DFT results

crystal	symmetry	case	functional	remark	result	expt.
w-aluminium nitride	-	manganese interstitial (Mnᵢ), in the q = +1 charge state	DFT-HSE06	-	Mn–N distance to the 3 nearest N neighbors 2.11 angstrom; harmonic manganese–nitrogen stretch constant for the 3 closest nitrogen atoms 8.4 eV/Å²; Mn–Al distance to the 3 nearest Al neighbors 2.17 angstrom; harmonic manganese–aluminum stretch constant for the 3 closest aluminum atoms 11.6 eV/Å²; Mn–N distance (4th to 6th nearest N atoms) 2.22 angstrom; radial spring constant between manganese and the 4th to 6th closest nitrogen atoms 4.0 eV/Å²	-
clean β-Ga₂O₃(010) surface	-	reaction GaCl3* + pyridine(g) → GaCl3(py)* (py = pyridine) at a top Ga atom (originally bonded to 3 O), 1.37 nm² slab cell	HSE06-D3(BJ)//r2SCAN+rVV10	not checked against measurements; a state may be metastable; the surface is metastable, as it has a lower form	reaction energy for uptake of the ligand -0.86 eV	-
an isolated pair of neutral Ti and Kr atoms	-	lowest electronic state found, spin-unrestricted	scalar-relativistic r2SCAN	-	expectation value of the total spin-squared operator S² at r = 2 Å 6.00; expectation value of the total spin-squared operator S² at r = 2.2 Å 6.00; expectation value of the total spin-squared operator S² at r = 2.4 Å 6.00; expectation value of the total spin-squared operator S² at r = 2.6 Å 6.00; expectation value of the total spin-squared operator S² at r = 2.8 Å 6.00; expectation value of the total spin-squared operator S² at r = 3 Å 6.00	-
the reaction H2* → 2 H* on Ru(0001) precovered with 1.3 (Cp) per nm²	-	1.59 nm² cell	rev-vdW-DF2	not checked against measurements	energy of reaction with all species adsorbed separately -0.73 eV	-
bulk LaF3	P-3c1	etch reaction LaF3(s) + CO(g) → LaF3(CO)(g)	HSE06-D3(BJ)//r2SCAN+rVV10	only r2SCAN+rVV10 has a lab check's verdict	total reaction energy per atom removed 4.07 eV	-
MoIr₃	P6₃/mmc, No. 194	-	DFT-r2SCAN	-	lattice constant a 5.503 angstrom; unit-cell parameter c 4.388 angstrom	a = 5.487, c = 4.385 Å (polycrystal, X-ray powder diffraction)
reactant complex of the gas-phase reaction CoCp(CO) + Si(OH)(OSiH3)3 → CoH(OSi(OSiH3)3)Cp(CO)	-	triplet; second reactant: a molecular model of a lone silanol; surface modeled: silica	ωB97X-D3(BJ)	-	integrated spin density on the atoms of reactant 1 1.91	-
CoCl2(10-14)	-	reaction Co* + Cl* + HBr(g) → CoBr* + HCl(g) at a top Co atom (originally bonded to 5 Cl), 1.49 nm² cell	rev-vdW-DF2//r2SCAN+rVV10	not checked against measurements	reaction energy for uptake of the ligand -0.15 eV	-
ferroelectric Pca2_1 Hf₀.₅Zr₀.₅O₂(001) film sandwiched between W-terminated WN(0001) electrodes under short-circuit conditions	-	thickness = 8 cation planes, ordered alloy configuration, misfit strain applied to the NiAs-type WN electrodes, abrupt interfaces and a single domain assumed, polarization w.r.t. nonpolar cubic fluorite	r2SCAN+rVV10	not checked against measurements; the electrode is strained by up to 7.2%	P⊥(mid-film)/P⊥(bulk) 101 %	-
reaction Al(CH3CH(CH2)CH3)2(Cp)* → Al(CH3CH(CH2)CH3)(Cp)* + CH3CH(CH2)CH3* on Al-terminated θ-CuAl2(001)	-	-	harmonic transition-state theory on RPBE//rev-vdW-DF2	a bond is so stretched that an adsorbate may be little more than its pieces	common logarithm of the rate constant of the back reaction in s⁻¹ per site, at 300 °C and unit coverages 6.1	-
gaseous ScCl(SH)	-	name: chloro(sulfanyl)scandium	ωB97M-V//ωB97X-D3(BJ)	not checked against measurements	first adiabatic ionization energy 6.95 eV	-
Ti segregant at the coincidence interface between Ir(111) and β-Si₃N₄(0001)	-	one impurity atom per 1.60 nm², near-coincidence match of 25:3 surface cells, in-plane rotation 30°, misfit accommodated by straining Si₃N₄ 3.2% and 3.2%	DFT-PBEsol	the same calculation in r2SCAN missed its lab check; an idealized interface, with no sites tried inside the Si3N4; includes a transfer of charge that parted faces wouldn't have	Rice-Wang change in work of separation per solute atom, solute on the Si₃N₄ fracture surface (negative if embrittling) 2.18 eV	-
S at the Σ3(111)[11̄0] coherent twin boundary in fcc Rh	-	on Rh sites, solute coverage 3.2 atoms/nm²	r2SCAN + Landauer transport	this method missed its lab check on pure metals' clean boundaries; may not be converged	segregation-induced change in GB specific resistance 0.253 fΩ m²; Sharvin-corrected specific resistance 0.327 fΩ m²; average probability of electron reflection 42.0 %; area-normalized Landauer conductance 1.285 ×10¹⁵ S/m²	-
vacuum-separated HfO₂ (001) slab containing 6 cation planes and constructed from the non-centrosymmetric orthorhombic structure (space group Pca2_1)	-	polar c axis, +1.5% in-plane biaxial strain, unpassivated, face labels refer to the polarization before relaxation	r2SCAN+rVV10	not checked against measurements; the film left that phase as it relaxed, and what it became depends on the search	mean bond length of oxygen with 2 cation neighbours on the negatively polarised face 2.04 angstrom; ⟨q_Bader⟩ of O bound to 2 cations at the P− face -1.28 e; mean bond length of oxygen with 3 cation neighbours on the negatively polarised face 2.04 angstrom; ⟨q_Bader⟩ of O bound to 3 cations at the P− face -1.27 e; mean bond length of oxygen with 4 cation neighbours on the negatively polarised face 2.25 angstrom; ⟨q_Bader⟩ of O bound to 4 cations at the P− face -1.37 e	-
hydroxylated α-Al₂O₃(0001) surface with 15.3 bridging OH groups per nm²	-	band of the antisymmetric Mo-F stretch of F bonded to Mo (mixed with the bend of OH bonded to two Al; the lower in wavenumber of 2 such; one mode per cell) at the reacting site after the step O-H* + MoF6 → O-MoF5* + HF, 1.4 nm² per periodic cell	DFT-PBEsol	not checked against measurements; the product may have lower forms; less sure, as it couples to atoms that were held	integrated IR absorption intensity per cell, polarised along the surface normal 12 km/mol	-
isolated neutral Ne–In atom pair	-	lowest-lying state found, measured from the free-atom dissociation limit	scalar-relativistic r2SCAN	not checked against measurements	V(r = 1.8 Å) 2.729 eV; V(r = 2 Å) 1.270 eV; V(r = 2.2 Å) 0.600 eV; V(r = 2.4 Å) 0.279 eV; V(r = 2.6 Å) 0.123 eV; V(r = 2.8 Å) 0.048 eV	-
Mg₅In₂	Ibam, No. 72	c < a < b setting	DFT-r2SCAN	-	lattice constant a 7.310 angstrom; lattice constant b 14.083 angstrom; unit-cell parameter c 6.220 angstrom	-
pristine Mo(110)	-	reaction WF6 → WF5* + F*, in-plane cell area 1.12 nm²	r2SCAN+rVV10	this method missed its lab check on barriers; a higher saddle may lie on the way; a lower path may exist	apparent activation energy relative to the separated reactants -2.17 eV	-
amorphous multicomponent oxide with In, Ga and Zn cations in a mole ratio of 3:1:1	-	In atom (neighbours O at 2.05, 2.08, 2.11, 2.19 and 2.33 Å; nearest metal In at 3.17 Å; 2.08 Å from the defect) at an O vacancy (charge +2; the missing O was bonded to 1 In and 2 Ga; nearest metals Ga at 2.0 Å, In at 2.1 Å, Ga at 2.3 Å, Zn at 2.7 Å and In at 3.4 Å)	DFT-r2SCAN	not checked against measurements; a learned potential made the glass; without the cell's charged background, about 0.2 eV higher per unit of positive charge; with the core hole its sign may differ	initial-state In 1s core-level shift (CLS) from the mean In binding energy in the defect-free film 0.44 eV; initial-state chemical shift of the In 1s XPS binding energy from the same atom's defect-free value 0.54 eV	-
gas-phase dissociative electron attachment e⁻ + nPrNH2 → C2H5⁻ + CH2NH2	-	parent molecule: propylamine	r2SCAN-D4//ωB97X-D3(BJ)	not checked against measurements	0 K thermochemical limit for the reaction 3.47 eV	-
reaction H₂* + Cl* → HCl* + H* on Cu(111)	-	-	rev-vdW-DF2	not checked against measurements	energy of reaction with all species adsorbed separately 0.75 eV	-
pristine W(110)	-	reaction Si2Cl6 → Si(SiCl3)Cl2* + Cl* at a full inhibitor layer of aniline (bound by aniline → C6H6N* + ½ H2; 2.0 per nm²), less one molecule per cell,, surface cell area 1.48 nm², p = 10 Pa	transition-state theory on optB88-vdW//r2SCAN+rVV10	not checked against measurements; an upper limit; other bonds change too; with estimated vibrations	log10 of the net rate per site in s⁻¹ at 250 °C, for this reaction in the absence of competing ones 4.1; log10 of the net rate per site in s⁻¹ at 400 °C, for this reaction in the absence of competing ones 4.1; log10 of the net rate per site in s⁻¹ at 550 °C, for this reaction in the absence of competing ones 4.0	-
amorphous phase of InGaZnO₄ (270 K/ps quench)	-	Zn atom (neighbours O at 1.94, 1.97, 1.99 and 2.04 Å; nearest metal Ga at 2.80 Å; 5.52 Å from the defect) at an O vacancy holding one H (charge 0; as H on metal; the missing O was bonded to 1 In, 1 Ga and 2 Zn; nearest metals Ga at 1.9 Å, Zn at 2.4 Å, Zn at 2.5 Å, In at 2.9 Å and Ga at 3.4 Å)	DFT-r2SCAN	a learned potential made the glass; this form is never the stable one in HSE06	integrated s spin density within the atom's PAW sphere -0.001 electrons; np↑ − np↓ within the atomic PAW sphere 0.001 electrons; d-orbital spin population in the atom's PAW sphere 0.013 electrons	-
clean TiN(100) surface	-	Hf atom (in C6H18HfN3; bonded to 3 N, and to N of the surface) of the adsorbed product of the step Hf(NMe2)4 → Hf(NMe2)3* + NMe2*, coverage = 0.86/nm2	RPBE ΔSCF on r2SCAN+rVV10 geometries	its lab check passed, but had no case like this; the program warned about the relaxation's electronic state; its calibration, in a metal, may not carry over; the product may have lower forms; less sure for a transition metal in a compound	Hf 4f7/2 XPS peak position on a Fermi-referenced binding-energy scale calibrated with one measured line 15.39 eV	-
amorphous SiO2	-	reaction Si-O + H2O → Si-OH + H-O of one molecule with one Si-O bond, at one 1.63 Å bond picked as typical, with the attacked Si bonded to 4 O, and the leaving O to 2 Si at an angle of 142° to the bond	r2SCAN+rVV10	not checked against measurements; a learned potential made the glass	reactant complex energy with respect to the isolated molecule and the empty glass -0.48 eV	-
4H-SiC (P63mc) with Al on 2.78% of the Si sites (1.3×10²¹ cm⁻³)	-	periodic array of neutral dopants, site beside 4 C (hexagonal), at the undoped r2SCAN lattice, site symmetry 3m, no spin-orbit coupling	DFT-r2SCAN	not checked against measurements; another form is close in energy, and other methods may prefer it	number of delocalised holes introduced per dopant 1	-
isolated neutral Ar–Tl atom pair	-	lowest-lying state found, measured from the free-atom dissociation limit	scalar-relativistic LDA	not checked against measurements; lacks spin-orbit coupling, which matters here	V(r = 1 Å) 169.3 eV; V(r = 1.1 Å) 112.9 eV; V(r = 1.2 Å) 76.57 eV; V(r = 1.3 Å) 52.39 eV; V(r = 1.4 Å) 36.04 eV; V(r = 1.5 Å) 24.88 eV	-
Ru5 adsorbed on single-layer 1T-HfS₂	-	before reaction with the surface	rev-vdW-DF2	the same calculation in r2SCAN+rVV10 missed its lab check; a larger cell may hold a lower, longer shape; rests on an intact structure that is metastable against reacting with the surface	energy of the heaped or upright form less the flat-lying form 1.63 eV	-
the gas-phase dissociative electron attachment e⁻ + AcOEt → CH3CH2OCO⁻ + CH3	-	parent molecule: ethyl acetate	CCSD(T)//ωB97X-D3(BJ)	not checked against measurements	0 K thermochemical limit for the reaction 2.63 eV	-
the reaction SiCl2N(C(CH3)(NCH(CH3)2))(CH(CH3)2)* → iPr-amd* + SiCl2* on Co/Si-terminated CoSi(100)	-	iPr-amd: N,N'-diisopropylacetamidinate	harmonic transition-state theory on RPBE//rev-vdW-DF2	-	200 °C forward rate constant, log10(k/s⁻¹) 12.2; 300 °C forward rate constant, log10(k/s⁻¹) 12.4; 400 °C forward rate constant, log10(k/s⁻¹) 12.5; common logarithm of the rate constant of the back reaction in s⁻¹ per site, at 300 °C and unit coverages 7.1	-
the reaction cyclo[C(CH3)(NCH3)N(CH3)Si]* → SiC(CH3)(NCH3)2* on Ir(111)	-	-	harmonic transition-state theory on rev-vdW-DF2	this method missed its lab check on barriers; only an estimate, as no saddle converged; further bonds break past the saddle	200 °C forward rate constant, log10(k/s⁻¹) -10.8; 300 °C forward rate constant, log10(k/s⁻¹) -6.6; 400 °C forward rate constant, log10(k/s⁻¹) -3.6	-
amorphous multicomponent oxide with In, Ga and Zn cations in a mole ratio of 3:2:1	-	O atom (bonded to 2 In and 1 Ga at 1.80 to 2.17 Å), defect-free, melt-quenched sample 1	LAK on r2SCAN geometries	such values missed their lab check; a learned potential made the glass	¹⁷O quadrupolar coupling constant C_Q 5.23 MHz	-